Calculated properties

monoclinic Bi$_4$AsO$_4$Br in C2/m, at 1 GPa / PET-MAD-S 1.6+D3(BJ) (machine-learned potential) / volume per atom 18.6 Å3/atom
orthorhombic NaI in Cmmm / r2SCAN+D4 (remark: doubtful: it relaxed to a cell whose proportions differ from the given one's by over 8%) / calculated bandgap 3.31 eV [measured: NaI (Fm-3m): band gap = 5.8 eV]
KBr in Fm-3m, on the lattice of KCl / SCAN / harmonic average of the effective mass of holes over crystal directions 1.121 m₀
WC-type NbN in P-6m2 / DFT-PBE / volume per atom 10.9 Å3/atom [measured: volume = 10.44 Å³/atom (diffraction)]
dhcp Pd in P63/mmc, started as P63/mmc / DFT-PBE / theoretical density 11.53 g/cm3 / average distance from each atom to its closest neighbor 2.779 angstrom / lattice constant a 2.779 angstrom / lattice parameter c 9.169 angstrom / shortest Pd–X distance (X any atom) 2.779 angstrom [measured: Pd (Fm-3m): density = 12 g/cm³ (at STP)]
ZrSSe, nanosheet / HSE06@PBE / calculated bandgap 1.64 eV
tetragonal ordered Ca$_{0.5}$Ba$_{0.5}$TiO$_3$ in P4/mmm / DFT (LDA) / calculated E$_g$ (direct) 1.923 eV
tetragonal ordered Hf$_{0.5}$Zr$_{0.5}$SnO$_4$ in P$\bar{4}$m2 / DFT-PBEsol / volume per atom 14.0 Å3/atom
LuInGa2O6 in P-3m1 / DFT (r2SCAN) / electron band mass 0.29 m₀
cubic PbMoO$_3$ / DFT (LDA) / DOS near E$_F$ (about ±0.4 eV) 0.432 states/eV per atom
monoclinic Ga$_6$P$_4$SbAs in Pm / DFT (LDA) (remark: doubtful: it includes the strain energy of another functional's geometry) / formation energy per atom -0.31 eV atom⁻¹
trigonal Cd$_2$PI in P3m1, +3% uniaxial strain along [11-20], other dimensions held / DFT (LDA) / minimum optical phonon frequency ω$_{min}$ at the Γ point (imaginary modes negative) 29.01 cm-1